DFT results

Crystal & Space group & Theory & Mean atomic volume [Å3/atom] & experimental value \\
\hline
Mg2PtBe & P63/mmc & r²SCAN+rVV10 & 16.0 & - \\
C40 niobium disilicide & - & DFT-r2SCAN & 14.6 & volume 14.60 Å³/atom (diffraction) \\
NaMgAs & R-3m & rev-vdW-DF2 & 23.4 & NaMgAs (P4/nmm): volume 23.18 Å³/atom (diffraction) \\
nickel orthosilicate & Fd-3m & r²SCAN+U+rVV10 & 9.3 & volume 9.30 Å³/atom (293 K, diffraction) \\
Sb2SeS2 & P21 & r²SCAN+rVV10 & 27.4 & - \\
yttrium niobate & P2/c & DFT-r2SCAN & 12.2 & YNbO4 (C2/c): volume 12.36 Å³/atom (diffraction) \\
Zr3Rh & I-42m & DFT-r2SCAN & 20.6 & - \\
Cs2ThCl6 & P-3m1 & r²SCAN0 & 34.2 & volume 33.68 Å³/atom (diffraction) \\
KB5C & P4/mmm & DFT-r2SCAN & 10.0 & - \\
silver(III) oxide & Fdd2 & DFT-PBE & 13.2 & volume 12.36 Å³/atom (diffraction) \\
TaW2GeC & Cmcm & DFT-r2SCAN & 13.8 & - \\
Mn2Ni3Sb2 & Pn-3m & DFT-r2SCAN & 15.3 & - \\
NiMnF6 & P-31c & r²SCAN+U & 11.0 & - \\
CsLu3O5 & Cmcm & r²SCANh & 15.6 & - \\
YZrCl7 & R3 & r²SCAN+D4 & 29.6 & - \\
potassium dithioferrate & I-42d & DFT-r2SCAN & 25.4 & KFeS2 (C2/c): volume 24.80 Å³/atom (diffraction) \\